compound, symmetry, case, method, remark, result, experiment
C2H8N2, P21/c, at 1 GPa, HSE06+D3, doubtful: two programs disagree under rVV10, directionally averaged hole effective mass (harmonic mean) 1.178 m₀, -
Pd4Cd3, R-3, on the lattice of Pd4In3, PET-OMAD-S (machine-learned potential), -, elastic stiffness c11 184.8 GPa; elastic stiffness c12 95.13 GPa; elastic stiffness c13 68.41 GPa; elastic stiffness c33 218.7 GPa; elastic stiffness c44 16.16 GPa, -
cubic Co₄NbRu, F4̄3m, -, DFT (PBEsol), -, bulk elastic modulus 240 GPa, -
cubic FeLaO₃, Pm3̄m, -, hybrid DFT (HSE06), -, maximum atom-resolved spin moment 4.261 Bohr magnetons, "FeLaO3 (Pnma): ordered moment = 4 μB (for Fe, 290 K, neutron powder diffraction)"
tetragonal Ir₃Mn₄Ni, I4/mmm, -, MACE-MPA-0 (machine-learned potential), -, shear modulus (VRH average) 75.80 GPa; Young's modulus E in the Hill approximation 203.0 GPa; elastic stiffness c11 374.8 GPa; elastic stiffness c12 67.14 GPa; elastic stiffness c13 192.9 GPa; elastic stiffness c33 235.2 GPa, -
trigonal Cu₃Ta₂Ti₂, P3m1, -, DFT (r2SCAN), -, formation energy -0.02 eV per atom, -
monoclinic Mg₃SSe₂, Pm, -, mBJ, -, directionally averaged hole effective mass (harmonic mean) 0.944 m₀, -
tetragonal Mo₅Sb₄, I4/m, -, MACE-MPA-0 (machine-learned potential), -, elastic stiffness c44 74.26 GPa; Poisson's ratio (Hill) 0.300; polycrystalline longitudinal sound velocity 4.421 km s⁻¹; transverse acoustic velocity vT in polycrystalline form 2.363 km s⁻¹; Debye temperature from elastic wave velocities 292.9 K, -
orthorhombic AsCaNSr₂, Imma, -, BLYP+D3, -, average electron effective mass 0.15 m₀, -
cubic As₃Rh₄SbZr₄, P4̄3m, uniaxial [001] strain of -2.25%, DFT (PBEsol), -, V/N 18.7 Å^3/atom, -
Sr3Rh7Cu2, R-3m, at 2.5 GPa, hybrid DFT (HSE06), -, V/N 17.4 Å^3/atom, -
orthorhombic AuInSr, Pnma, -, DFT (r2SCAN), -, V/N 26.3 Å^3/atom, -